Simulation summary

Q: What does rVV10 give for MgCu4Al (F-43m) (on the lattice of MgCu4In)?
A: The theoretical bandgap energy is 0.00 eV.

Q: What does OFR2 give for MgTiCuZn (No. 216) (at 20 GPa)?
A: The theoretical bandgap energy is 0.00 eV.

Task: estimate the DFT (r2SCAN) result for CaSrGaSi (No. 38).
Answer: theoretical bandgap energy 0.00 eV

Q: What does hybrid DFT (HSE06) give for SnCuS2 (Pmna)?
A: The theoretical bandgap energy is 0.00 eV.

Task: estimate the GW (G0W0@PBEsol) result for C<sub>2</sub>I<sub>4</sub>S<sub>2</sub> (No. 14).
Answer: theoretical bandgap energy 2.43 eV

Task: estimate the hybrid DFT (HSE06) result for Ga<sub>2</sub>AlBSb<sub>4</sub> (No. 111).
Answer: theoretical bandgap energy 0.57 eV

Task: estimate the DFT (LDA) result for TiGeO<sub>4</sub> (No. 119) (+2% biaxial strain in the (001) plane).
Answer: theoretical bandgap energy 2.33 eV

Q: What does DFT-PBEsol give for BaCu<sub>3</sub>In (No. 107)?
A: The theoretical bandgap energy is 0.00 eV.

Q: What does sX-LDA give for Au<sub>3</sub>In (No. 221)?
A: The theoretical bandgap energy is 0.00 eV.

Task: estimate the SOGGA11 result for HfMoSi2C4 (P3m1) (+2% biaxial strain in the (0001) plane).
Answer: theoretical bandgap energy 0.00 eV

Q: What does hybrid DFT (HSE06) give for TaWCN (No. 25)?
A: The theoretical bandgap energy is 0.00 eV.

Q: What does DD-PBE0 give for Sr<sub>3</sub>SeTe<sub>2</sub> (No. 71)?
A: The theoretical bandgap energy is 2.87 eV.

Task: estimate the DFT (r2SCAN) result for ordered Hg<sub>0.4</sub>Cd<sub>0.6</sub> (No. 12) (remark: doubtful: it relaxed to a cell whose proportions differ from the given one's by over 8%).
Answer: theoretical bandgap energy 0.00 eV

Task: estimate the hybrid DFT (HSE06) result for SnSi3Ge6 (Cm).
Answer: theoretical bandgap energy 0.86 eV

Task: estimate the optPBE-vdW result for c-BP (-1% uniaxial strain along [110]).
Answer: theoretical bandgap energy 1.31 eV
Experiment gives unstrained BP (F-43m) a band gap of 2.1 eV.

Q: What does hybrid DFT (HSE06) give for Hf<sub>3</sub>Fe<sub>2</sub>Ni (No. 123) (+3% uniaxial strain along [100])?
A: The theoretical bandgap energy is 0.00 eV.

Task: estimate the DFT (LDA) result for GaAsS4 (I-4) (cell parameters taken from InAsS4).
Answer: theoretical bandgap energy 1.41 eV

Task: estimate the hybrid DFT (HSE06) result for RbBaSrO6I (R3) (on the lattice of CsBaSrO6I).
Answer: theoretical bandgap energy 3.99 eV

Q: What does hybrid DFT (HSE06) give for La2CuZnAl6 (P4mm)?
A: The theoretical bandgap energy is 0.00 eV.

Q: What does hybrid DFT (HSE06) give for K<sub>3</sub>ClBr<sub>2</sub> (No. 164)?
A: The theoretical bandgap energy is 5.71 eV.

Q: What does hybrid DFT (HSE06) give for Si<sub>2</sub>CGe (No. 122)?
A: The theoretical bandgap energy is 1.16 eV.

Task: estimate the SCAN result for CSi<sub>3</sub> (No. 187).
Answer: theoretical bandgap energy 0.00 eV

Q: What does DD-r2SCANH give for Ti<sub>3</sub>Si<sub>4</sub>C<sub>7</sub> (No. 160) (-2% biaxial strain in the (10-10) plane)?
A: The theoretical bandgap energy is 1.46 eV.

Task: estimate the DD-PBE0 result for GaO (No. 71) (+3% biaxial strain in the (001) plane).
Answer: theoretical bandgap energy 2.92 eV

Q: What does DFT (LDA) give for RhCu<sub>3</sub> (No. 47)?
A: The theoretical bandgap energy is 0.00 eV.

Task: estimate the DSH result for KNO<sub>3</sub> (No. 155).
Answer: theoretical bandgap energy 9.34 eV

Q: What does evGW0@r2SCAN give for CuGaSeTe (No. 24)?
A: The theoretical bandgap energy is 0.99 eV.
Experiment gives CuGaSeTe (I-42d) a band gap of 1.5 eV (film, optical transmittance and reflectance).

Q: What does r2SCAN+rVV10 give for SiSe<sub>2</sub> (No. 164)?
A: The theoretical bandgap energy is 0.71 eV.
In experiments on SiSe2 (phase not stated), the band gap is 2.4 eV.

Task: estimate the HISS result for NbVB<sub>8</sub> (No. 12) (at 3 GPa).
Answer: theoretical bandgap energy 0.00 eV

Q: What does DFT-PBEsol give for ZnGaAlS<sub>2</sub>O<sub>2</sub> (No. 5) (-2% biaxial strain in the (001) plane)?
A: The theoretical bandgap energy is 1.31 eV.

Q: What does hybrid DFT (HSE06) give for SnSe2O6 (P21/c) (-2.4% biaxial strain in the (100) plane)?
A: The theoretical bandgap energy is 5.03 eV.

Task: estimate the DFT (r2SCAN) result for Ge<sub>4</sub>SnSSe<sub>4</sub> (No. 160) (remark: doubtful: it relaxed to a cell whose proportions differ from the given one's by over 8%).
Answer: theoretical bandgap energy 0.38 eV